Simulation summary

DFT (PBEsol) predicts that TlAgNiF4 (space group I4mm, No. 107) has a D_calc of 7.350 g/cm3, a mean NN distance of 2.125 Å, a lattice parameter a of 3.979 Å, a c-axis lattice parameter of 12.75 Å and a mean Ag-site bond distance (CN = 9) of 2.697 Å. DFT (PBE) predicts that In3AlGa2P6 (space group P31m, No. 157) has a D_calc of 4.090 g/cm3, a mean NN distance of 2.433 Å, a lattice parameter a of 6.998 Å, a c-axis lattice parameter of 6.669 Å and an average distance from the P site to its first coordination shell of 2.479 Å. PBE+D3(BJ) gives Pt2SSe3 (space group P1, No. 1) a D_calc of 9.509 g/cm3 and a mean NN distance of 2.466 Å. DFT (PBEsol) predicts that Ta2MnFe (space group P4/mmm, No. 123) has a D_calc of 14.18 g/cm3, a mean NN distance of 2.619 Å, a lattice parameter a of 3.031 Å, a c-axis lattice parameter of 6.023 Å and a mean Ta-site bond distance (CN = 8) of 2.620 Å. DFT (PBE) predicts that RbLiTa2O6 (space group Pmm2, No. 25) has a D_calc of 6.916 g/cm3, a mean NN distance of 2.032 Å, a lattice parameter a of 4.021 Å, a unit cell dimension b of 8.022 Å, a c-axis lattice parameter of 4.096 Å and a mean Rb-site bond distance (CN = 12) of 2.891 Å. DFT (PBEsol) gives LaCrO3 (space group Pm-3m) (remark: not the ground state) a D_calc of 6.955 g/cm3, a mean NN distance of 2.084 Å, a lattice parameter a of 3.849 Å and a mean Cr-site bond distance (CN = 6) of 1.925 Å. Experiment gives it a = 3.9 Å (diffraction). Experiment gives LaCrO3 (perovskite, Pnma) a density of 6.74 g/cm³. DFT (PBE) predicts that YLuAl2O6 (space group R3, No. 146) has a D_calc of 6.622 g/cm3, a mean NN distance of 1.963 Å, a lattice parameter a of 5.287 Å and a c-axis lattice parameter of 12.86 Å. rev-vdW-DF2 predicts that GeWS3Se (space group P3m1) has a D_calc of 6.074 g/cm3, a mean NN distance of 2.448 Å, a lattice parameter a of 3.383 Å, a c-axis lattice parameter of 11.91 Å and a mean Ge-site bond distance (CN = 6) of 2.466 Å.